Computed values

Formula & Space group & Method & Remark & Result & observed \\
\hline
HoTeF & R-3m & r2SCAN+rVV10 & 4f levels left out & calculated smallest direct band-gap energy E$_g$,dir 2.80 eV & - \\
TlBiF6 & Fm-3m & HSE & - & calculated smallest direct band-gap energy E$_g$,dir 3.56 eV; mass density 4.00 g/cc; energy above the lowest-energy combination of other phases 173 meV atom⁻¹ & - \\
Sr3Co2W2O12 & P-4m2 & HSE & - & calculated smallest direct band-gap energy E$_g$,dir 3.41 eV & - \\
double perovskite cesium sodium iron chloride & - & r2SCAN+U+rVV10 & - & calculated smallest direct band-gap energy E$_g$,dir 2.33 eV & band gap 2.48 eV (cubic ordered double perovskite, single crystal, 90 K, optical absorption) \\
sodium triborate & P2$_1$, No. 4 & GGA-PBE & - & calculated smallest direct band-gap energy E$_g$,dir 5.58 eV & - \\
Co4 O9 U2 & P3c1, No. 158 & r2SCAN+U & - & calculated smallest direct band-gap energy E$_g$,dir 1.67 eV & - \\
Cs1 Te4 Y1 & P4/nbm, No. 125 & HSE & - & calculated smallest direct band-gap energy E$_g$,dir 1.49 eV & - \\
NO2 & Im-3 & HSE & - & calculated smallest direct band-gap energy E$_g$,dir 4.62 eV & - \\
gamma′-gallium selenide & R-3m, No. 166 & HSE06+D3 & - & calculated smallest direct band-gap energy E$_g$,dir 1.67 eV; mass density 5.19 g/cc; energy above the lowest-energy combination of other phases -85 meV atom⁻¹ & GaSe (hexagonal): density 5.03 g/cm³ (300 K); GaSe (ε, P-6m2): smallest direct gap 2.03 eV (single crystal, 300 K, from excitonic lineshape fit to absorption edge, E perpendicular to c, optical absorption) \\
CsBaBi & P4/nmm & r²SCAN & - & calculated smallest direct band-gap energy E$_g$,dir 1.01 eV & - \\
Al1 B2 Ga1 O6 & P2/c, No. 13 & HSE & - & calculated smallest direct band-gap energy E$_g$,dir 7.05 eV; mass density 4.32 g/cc; energy above the lowest-energy combination of other phases 16 meV atom⁻¹ & - \\
Na2PtSe2 & Cmc21 & HSE & - & calculated smallest direct band-gap energy E$_g$,dir 2.42 eV & - \\
Ag1 B1 I4 & P-42c, No. 112 & HSE & - & calculated smallest direct band-gap energy E$_g$,dir 3.68 eV & - \\
Ag4 Ba1 Se2 Te1 & Cmcm, No. 63 & r2SCAN+rVV10 & - & calculated smallest direct band-gap energy E$_g$,dir 0.27 eV & - \\
Ag1 Na3 O2 & Ibam, No. 72 & HSE & - & calculated smallest direct band-gap energy E$_g$,dir 2.48 eV; mass density 3.95 g/cc; energy above the lowest-energy combination of other phases -19 meV atom⁻¹ & - \\
Cs2ScAlS4 & C2 & HSE & - & calculated smallest direct band-gap energy E$_g$,dir 4.00 eV; mass density 2.85 g/cc & - \\